We ran DFT-PBE on the cobalt iron nitride CoFeN$_{2}$ (P$\bar{4}$m2) (+0.8% biaxial strain in the (001) plane) and found that its cell volume per atom is 10 Å3/atom.
We ran DFT-r2SCAN on the strontium vanadium iron oxide Sr$_{5}$V$_{3}$Fe$_{2}$O$_{15}$ (P$\bar{3}$m1) and found that its largest local spin magnetic moment μ$_{spin}$ is 3.960 μ_B.
We ran DFT (LDA) on Na3PS4 (I-43m) and found that its cell volume per atom is 20 Å3/atom. Measurements on Na3PS4 (P-421c) find a volume of 21.44 Å³/atom (300 K, diffraction).
When thortveitite-type Mg$_{2}$As$_{2}$O$_{7}$ is calculated with r2SCAN+D4, the calculated minimum vertical band gap is 3.695 eV.
When TaNbAs2 (Imm2) (+1% biaxial strain in the (001) plane) is calculated with optB88-vdW, the cell volume per atom is 18 Å3/atom.
When the nickel zinc titanium oxide NiZnTi$_{2}$O$_{6}$ (R3) is calculated with rigid-ion Morse (force field), the c$_{44}$ is 54.10 GPa, the Poisson's ratio (Voigt–Reuss–Hill average) is 0.300, the longitudinal sound velocity v$_{l}$ (polycrystalline) is 7.380 km/s, the S-wave velocity of the polycrystalline material is 3.942 km/s and the Θ$_{D}$ (elastic) is 601.0 K.
We ran PBEsol+D3 on the strontium magnesium selenide SrMgSe$_{2}$ (R$\bar{3}$m) (+1.5% biaxial strain in the (0001) plane) and found that its calculated minimum vertical band gap is 2.179 eV.
We ran DFT (LDA) on Cd$_{6}$S$_{3}$Se$_{2}$Te (P4/mmm) (at 8 GPa) and found that its calculated band gap is 0.0 eV.
When Cd$_{3}$BiNAs$_{2}$ (P$\bar{6}$m2) (at 3 GPa) is calculated with PW91, the density of states within about 0.2 eV of the Fermi energy is 0.216 states/eV per atom.
We ran PBE+U on the cesium potassium cobalt oxide Cs$_{2}$K$_{2}$Co$_{3}$O$_{5}$ (P$\bar{1}$) and found that its largest local spin magnetic moment μ$_{spin}$ is 2.610 μ_B.
We ran rSCAN on ordered Ta$_{0.5}$Nb$_{0.5}$N (C2/m) and found that its density of states within about 0.2 eV of the Fermi energy is 0.300 states/eV per atom.
We ran DFT-r2SCAN on Hf$_{2}$Zr$_{2}$S$_{3}$Se$_{5}$ (P3m1) (+1% biaxial strain in the (0001) plane) and found that its m$_{h}$* (harmonic average over directions) is 0.292 m0.
We ran DFT (LDA) on GeTeO4 (Cmmm) and found that its m$_{h}$* (harmonic average over directions) is 0.530 m0.
We ran DFT-PBE on the strontium manganese rhenium antimonide Sr$_{2}$MnReSb$_{4}$ (I$\bar{4}$m2) (on the lattice of Sr2MnReBi4) and found that its calculated band gap is 0.0 eV.
When the Zr-Mn-Ga-Sn compound ZrMn$_{6}$Ga$_{2}$Sn$_{4}$ (P6/mmm) is calculated with DFT-PBE, the magnetization M is 0.0 μB per atom.
When Sr$_{2}$Fe$_{2}$OS$_{2}$F$_{2}$ (I4/mmm) is calculated with PW91, the calculated band gap is 0.0 eV.